{"formula": "CuAgB2S4", "sg": "I-4", "xc": "PBEsol", "cell volume per atom [Å³ per atom]": 15}
{"formula": "Zr5Co", "sg": "P4/mmm", "case": "+1.5% shear strain between [100] and [001]", "xc": "HSE06", "calculated Eg [eV]": 0.0}
{"formula": "In", "sg": "I4/mmm", "case": "+0.8% uniaxial strain along [110]", "xc": "HISS", "calculated Eg [eV]": 0.0, "expt.": "unstrained In (I4/mmm): band gap = 0 eV (a metal, no gap)"}
{"formula": "PbAl2SnO6", "sg": "Amm2", "xc": "OFR2", "remark": "doubtful", "harmonic average of the effective mass of holes over crystal directions [m₀]": 1.290}
{"formula": "In3GaP2Sb2", "sg": "Cm", "xc": "HSE06", "calculated Eg [eV]": 0.2}
{"formula": "LiMgTlO3", "sg": "Imm2", "xc": "MACE-MPA-0+D3(BJ) (machine-learned potential)", "remark": "without LO-TO splitting", "maximum zone-center phonon frequency (no LO-TO splitting) [cm⁻¹]": 522}
{"formula": "LiRhS2", "sg": "P-3m1", "case": "shear strain of +4.5% between the [0001] and [1-100] directions", "xc": "HSE06", "calculated direct band gap [eV]": 2.194}
{"formula": "Th4N4BrF3", "sg": "I4mm", "xc": "PBEsol", "lowest q = 0 optical phonon frequency ν_opt (minus sign if imaginary) [cm⁻¹]": -100.3, "average ε∞": 5.662, "mean long-wavelength refractive index": 2.380, "Δn (ne − no)": -0.258}